Calculated properties

Within r2SCANh, HgIn14Ge6S28 (P1) is found to have an E_form of -0.6 eV atom⁻¹. Al2Se4Ta (P-3m1, No. 164) was studied in r2SCAN+rVV10, where its modulus of elasticity in shear equals 16 GPa and its Young's modulus of elasticity equals 40 GPa. Si2W (Cccm, No. 66) was studied in r2SCAN, where its modulus of elasticity in shear equals 190 GPa and its Young's modulus of elasticity equals 450 GPa. In experiments on Si2W (I4/mmm), the shear modulus is 204 GPa. In experiments on Si2W (tetragonal, I4/mmm), the Young's modulus is 438 GPa. ordered Rb0.5Na0.5LuO2 (P-6m2, No. 187) was studied in r2SCAN, where its D_calc equals 7.37 g cm⁻³, its E_compound − E_competing phases equals 17 meV atom⁻¹ and its atomisation energy per atom equals 5.72 eV atom⁻¹. Ba5Cl2O9Ru2 (P6_3/mmc, No. 194) was studied in r2SCAN+rVV10, where its D_calc equals 5.04 g cm⁻³, its E_compound − E_competing phases equals 14 meV atom⁻¹ and its atomisation energy per atom equals 5.39 eV atom⁻¹. Within r2SCAN, Ca2InPb2Te6Y (C2/m, No. 12) is found to have a magnetization M of 0.0 Bohr magnetons per atom. Within r2SCAN, TiMnAl2 (P4/mmm) is found to have a B_0 of 100 GPa. AlIn2S4Tl (C2/c, No. 15) was studied in HSE06, where its V/N equals 28 Å³ per atom. Al14Ca12O33 (I-4, No. 82) was studied in HSE06, where its calculated smallest direct gap equals 3.17 eV. Experiment gives Al14Ca12O33 (I-43d) a band gap of 6.5 eV (undoped insulator, to cage conduction band). Within r2SCAN, Y2CrO6 (C2/c) is found to have a D_calc of 4.90 g cm⁻³, an E_compound − E_competing phases of -6 meV atom⁻¹ and an atomisation energy per atom of 6.20 eV atom⁻¹. the kesterite CdCu2S4Sn(100) surface was studied in the study of adsorption in HSE06 (starting from r2SCAN+rVV10's structures), where its HSE06-calculated oxygen adsorption energy ΔE_O equals 0.81 eV, its HSE06-calculated sulfur adsorption energy ΔE_S equals -0.72 eV and its oxygen adsorption energy minus sulfur adsorption energy with the HSE06 hybrid functional equals 1.52 eV. Al4GeSb2Te (I-42m, No. 121) was studied in G0W0 from r2SCAN (with r2SCAN's spin-orbit coupling added), where its calculated smallest direct gap from G0W0 with spin-orbit coupling equals 1.65 eV and its calculated difference between the direct and fundamental band gaps (G0W0+SOC) equals 0.00 eV. Nb8O39Sn4W5 (P4, No. 75) was studied in r2SCAN, where its V/N equals 14 Å³ per atom. the AuPbPd2(111) surface (P4/mmm, No. 123) (slab: large) was studied in r2SCAN, where its meta-GGA (r2SCAN) adsorption energy for *H equals -0.20 eV, its meta-GGA (r2SCAN) adsorption energy for *S equals -0.90 eV and its difference in adsorption energies (H minus S) at the r²SCAN level equals 0.70 eV. CaMgZn2(NH2)3F5 (P1) was studied in HSE06, where its calculated band gap equals 4.9 eV. The H_i defect in As2BeCa2 (Ibam, No. 72) was studied in r2SCAN+rVV10, against HSE06's band edges, where its donor ionisation energy (E_C − E_D) equals 0.73 eV, its acceptor ionisation energy (E_A − E_V) equals 0.55 eV, its trap depth of the deepest defect level, relative to the nearest band edge equals 0.55 eV and its defect formation energy of interstitial hydrogen in the +1 charge state for E_F at the top of the valence band equals 1.03 eV.